Calculations on HfNbCGe (P-3m1, no. 164) (on the lattice of HfNbCSn) with GGA-PBEsol yield a calculated band-gap energy of 0.00 eV.

Calculations on tantalum monoboride (Fm-3m, no. 225) (on the lattice of TaC) with GGA-PBEsol yield a C44 of 149.8 GPa, a ν (Hill average) of 0.257, a longitudinal wave velocity of the polycrystalline aggregate of 6.679 km s⁻¹, a polycrystalline transverse sound velocity of 3.819 km s⁻¹ and a ΘD (elastic) of 568.7 K.

Calculations on Nb2W7 (P-3m1, no. 164) with PET-OMat-S (machine-learned potential) yield a bulk modulus of 267 GPa.

With r²SCAN, we obtain for Sr2Zn4GeSi3 (P-4m2) (-1% biaxial strain in the (001) plane) an electronic density of states near the Fermi level (within about 0.2 eV) of 0.180 states/eV per atom, a strain energy per atom of 1.743 meV per atom and an average in-plane stress (tensile positive) of -1.512 GPa.

Calculations on Fe7Pb7F34 (C2/m, no. 12) with r2SCAN+rVV10 (remark: not the ground state) yield a mean atomic volume of 13.9 A^3/atom. When it is measured, the volume is 14.24 Å³/atom (diffraction).

Calculations on NbIr2Al (Fm-3m, no. 225) with GGA-PBEsol yield a formation energy of -0.49 eV/atom.

With LAK, we obtain for cubic perovskite barium bismuthate (at 6 GPa) a mean atomic volume of 16.4 A^3/atom. Experiment gives BaBiO3 (C2/m) at ambient pressure a volume of 16.51 Å³/atom (diffraction).

Calculations on C10H10FeN4O10 (P-1) (at 4.5 GPa) with rVV10 yield a largest on-site spin moment of 3.490 μ_B.

Calculations on tetragonal zircon BiVO4 (I41/amd) (-1.2% biaxial strain in the (001) plane) with GGA-PBEsol yield a mean atomic volume of 14.0 A^3/atom. When unstrained BiVO4 (I41/amd) is measured, the volume is 14.63 Å³/atom (diffraction).

With GGA-PBEsol, we obtain for LiNbRuGe (F-43m, no. 216) (on the lattice of LiNbRuSi) a ν (Hill average) of 0.310, a longitudinal wave velocity of the polycrystalline aggregate of 6.293 km s⁻¹, a polycrystalline transverse sound velocity of 3.304 km s⁻¹ and a ΘD (elastic) of 463.1 K.

With WC, we obtain for Hg2Ga3AlIn2 (Immm, no. 71) an electronic density of states near the Fermi level (within about 0.2 eV) of 0.338 states/eV per atom.

Calculations on Ta11Mo (Cmmm, no. 65) with MACE-MPA-0 (machine-learned potential) yield a formation energy of -0.03 eV/atom.

With r²SCAN, we obtain for Cr6Al2GaB6 (C2/m) (remark: doubtful: it includes the strain energy of another functional's geometry) a formation energy of -0.32 eV/atom.

Calculations on Be2CdSe3 (Cc) (on the lattice of Be2ZnSe3) with GGA-PBEsol yield a calculated band-gap energy of 2.37 eV.

Calculations on diplatinum silicide (I4/mmm, no. 139) (+3.6% biaxial strain in the (100) plane) with r²SCAN yield an electronic density of states near the Fermi level (within about 0.2 eV) of 0.242 states/eV per atom, a mean Fermi speed of 11.50 10⁵ m/s, a strain energy per atom of 25.59 meV per atom and an average in-plane stress (tensile positive) of 6.596 GPa.

Calculations on NaCl-type barium oxide (+1.5% shear strain between [001] and [110]) with LDA (remark: doubtful) yield a direction-averaged hole mass mh (harmonic mean) of 0.935 mₑ.

With PET-OMat-S (machine-learned potential), we obtain for Fe3CoPtNi7 (Pmm2) (remark: without LO-TO splitting) a top zone-centre optical mode of 272 cm^-1.

Calculations on SrPd2SnP (I4mm, no. 107) (-1.2% biaxial strain in the (001) plane) with MACE-MPA-0 (machine-learned potential) yield a strain energy per atom of 0.833 meV per atom and an average in-plane stress (tensile positive) of -0.545 GPa.

With GGA-PBEsol, we obtain for aluminum (Im-3m, no. 229) (at 2.5 GPa) an electronic density of states near the Fermi level (within about 0.2 eV) of 0.413 states/eV per atom and a mean Fermi speed of 16.15 10⁵ m/s.

Calculations on cesium hexachlorotantalate (R-3, no. 148) with GGA-PBEsol yield a mean atomic volume of 31.7 A^3/atom.

With MACE-MPA-0 (machine-learned potential), we obtain for Pd6NiAg (P4/mmm, no. 123) a formation energy of 0.01 eV/atom.

Calculations on Cd3Hg2ZnTe6 (P3m1, no. 156) with TASK yield a direction-averaged hole mass mh (harmonic mean) of 0.221 mₑ.

Calculations on beta-gallium selenide (P63/mmc, no. 194) (-1% uniaxial strain along [11-20]) with r2SCAN-L yield a calculated band-gap energy of 1.46 eV. As measured, unstrained GaSe (hexagonal, P63/mmc) has a band gap of 2.09 eV.

Calculations on triuranium silicide (I4/mmm, no. 139) with MACE-MPA-0 (machine-learned potential) yield a modulus of rigidity (Hill average) of 49.43 GPa, a polycrystalline Young's modulus (Hill) of 133.8 GPa, a relative energy vs. the Pm-3m polymorph of -17.31 meV per atom, a ν (Hill average) of 0.353, a longitudinal wave velocity of the polycrystalline aggregate of 3.657 km s⁻¹ and a polycrystalline transverse sound velocity of 1.742 km s⁻¹. When U3Si (I4/mcm) is measured, the Young's modulus is 189.27 GPa (293 K).